DFT results

AuCuS [Cmcm]; MACE-MPA-0 (machine-learned potential) (remark: without LO-TO splitting); highest-frequency Γ mode without LO–TO splitting: 332 cm^-1
CaCd2Li2Te4 [No. 12]; DD-PBE0; calculated band gap: 2.2 eV
CoCu10Pt [No. 12]; r2SCAN+rVV10; calculated band gap: 0.0 eV
MgSe2Sn [No. 186], -0.8% uniaxial strain along [1-100]; r2SCAN+rVV10; volume per atom: 28 Å³/atom
molybdenum [No. 229], +0.8% biaxial strain in the (111) plane; EAM (force field); volume per atom: 16 Å³/atom; vs lab value: unstrained Mo (Im-3m): volume 15.59 Å³/atom (diffraction)
S4Te2Zr3 [No. 156], -3% biaxial strain in the (0001) plane, other dimensions held; HSE12s; average DOS within approximately ±0.2 eV of the Fermi level: 0.217 states/eV per atom
MgS4Se2Zn5 [No. 156], +1% biaxial strain in the (0001) plane; DFT (PBEsol); frequency of the lowest Γ-point optical mode (negative values denote imaginary frequencies): 34.53 cm^-1; ⟨ε_∞⟩: 6.100; orientationally averaged refractive index in the long-wavelength limit: 2.470; birefringence n_∥ − n_⊥ relative to the optic axis: -0.024
FeCu4S4 [I-42m]; DFT (r2SCAN); frequency of the lowest Γ-point optical mode (negative values denote imaginary frequencies): 83.67 cm^-1
C15 Ir2La; DFT (PBEsol); heat of formation: -0.7 eV atom⁻¹
GaIn4P3Sb2 [No. 160]; SOGGA; heat of formation: 0.0 eV atom⁻¹
Ba2O9V3 [No. 4], -0.5% biaxial strain in the (001) plane; DFT (r2SCAN) (remark: without LO-TO splitting); highest-frequency Γ mode without LO–TO splitting: 949 cm^-1
C2O2Rb [No. 12]; hybrid DFT (HSE06); calculated minimum direct band gap: 4.317 eV
carbon [No. 227], +1.12% shear strain between [001] and [110]; PET-OMAD-S (machine-learned potential) (remark: without LO-TO splitting); highest-frequency Γ mode without LO–TO splitting: 1296 cm^-1; vs lab value: unstrained C (diamond, Fd-3m): highest zone-centre phonon 1332 cm⁻¹ (single crystal, Raman)
AgS2Sc [No. 156]; DFT (r2SCAN); bulk elastic modulus: 74 GPa
Co4Ge4HfZr [No. 65]; PET-OMat-S (machine-learned potential); volume per atom: 15 Å³/atom
orthorhombic barium metagermanate; DFT (r2SCAN); ω_max(Γ) of the simulation cell: 809.4 cm^-1
AsAuIn2Te2 [No. 119]; r2SCAN+D4; heat of formation: -0.3 eV atom⁻¹
Ge2H3KO5 [No. 1]; DFT (PBEsol); static dielectric constant: 10
kesterite Ag2S4SiZn; hybrid DFT (HSE06); calculated minimum direct band gap: 2.957 eV; vs lab value: Ag2S4SiZn (monoclinic, Pc): band gap 3.28 eV (direct)
Al3Au2 [No. 164], on the lattice of Pt2Al3; hybrid DFT (HSE06); calculated band gap: 0.0 eV
half-Heusler BiCuMg, at 3 GPa; hybrid DFT (HSE06); frequency of the lowest Γ-point optical mode (negative values denote imaginary frequencies): 153.2 cm^-1
BaCaHgF6 [Imm2]; PBEsol+D3(BJ) (remark: doubtful: it includes the strain energy of another functional's geometry); heat of formation: -3.1 eV atom⁻¹
SrZnOTe [P63mc], +1.5% biaxial strain in the (10-10) plane, other dimensions held; hybrid DFT (HSE06); calculated minimum direct band gap: 2.716 eV
CdPbSe2 [No. 12]; hybrid DFT (HSE06) (remark: doubtful: it includes the strain energy of another functional's geometry); enthalpy of mixing ΔH_mix from the Fm-3m end members PbSe and CdSe: -8.055 meV atom⁻¹